Simulation summary

According to r2SCAN+rVV10, Ho2TeSe2 (space group Immm) has a cell volume per atom of 31 Å³/atom.
At the r2SCAN+rVV10 level, Mg3CdTe4 (space group P-43m) (no spin) shows a cell volume per atom of 34 Å³/atom.
According to DFT-r2SCAN, TaRhGa (space group No. 62) has a cell volume per atom of 15 Å³/atom.
According to DFT-HSE06, Ag2CdGeTe4 (space group No. 82) has a cell volume per atom of 33 Å³/atom.
At the DFT-HSE06 level, BeZnSi2As4 (space group No. 82) shows a cell volume per atom of 20 Å³/atom.
At the DFT-r2SCAN level, Ta5C4 (space group No. 87) shows a cell volume per atom of 12 Å³/atom.
According to r2SCAN+rVV10, ZnAlON (space group No. 26) has a cell volume per atom of 11 Å³/atom.
According to r2SCAN+U, Mg3Co3(AsO4)4 (space group No. 2) has a cell volume per atom of 11 Å³/atom.
According to DFT-r2SCAN, LiCa2NiN2 (space group No. 47) has a cell volume per atom of 15 Å³/atom.
At the DFT-r2SCAN level, SrLa4Si3O13 (space group No. 147) shows a cell volume per atom of 14 Å³/atom.
At the DFT-r2SCAN level, V7Ge (space group No. 229) shows a cell volume per atom of 13 Å³/atom.
According to DFT-r2SCAN, TiNb5C4 (space group No. 12) has a cell volume per atom of 13 Å³/atom.
At the DFT-r2SCAN level, TaCo4Al3 (space group No. 139) shows a cell volume per atom of 12 Å³/atom.
According to rev-vdW-DF2, TlTbSe2 (space group No. 166) has a cell volume per atom of 29 Å³/atom.
According to DFT-r2SCAN, Y2Ni3Si5 (space group No. 72) has a cell volume per atom of 15 Å³/atom.
At the r2SCAN+rVV10 level, selenium (Se) (space group No. 148) shows a cell volume per atom of 27 Å³/atom. Measurements on it find a volume of 27.51 Å³/atom (diffraction).
According to r2SCAN+rVV10, LiGeSbTe3 (space group No. 156) has a cell volume per atom of 28 Å³/atom.
According to DFT-r2SCAN, Mn3Ir (space group P63/mmc) has a cell volume per atom of 14 Å³/atom.
According to DFT-r2SCAN, zirconium thallium carbide (Zr2TlC) (space group No. 194) has a cell volume per atom of 19 Å³/atom.
According to DFT-r2SCAN, La3Ag3As4 (space group No. 220) has a cell volume per atom of 24 Å³/atom.
According to DFT-r2SCAN, La3Si (space group No. 62) has a cell volume per atom of 33 Å³/atom.
At the DFT-r2SCAN level, Sc2Se (space group No. 62) shows a cell volume per atom of 20 Å³/atom.
At the DFT-r2SCAN level, TmPd15In4 (space group No. 123) shows a cell volume per atom of 16 Å³/atom.
According to DFT-r2SCAN, ellisite (Tl3AsS3) (space group R3m) has a cell volume per atom of 28 Å³/atom. Experiment gives Tl3AsS3 (R3m) a volume of 26.41 Å³/atom (diffraction).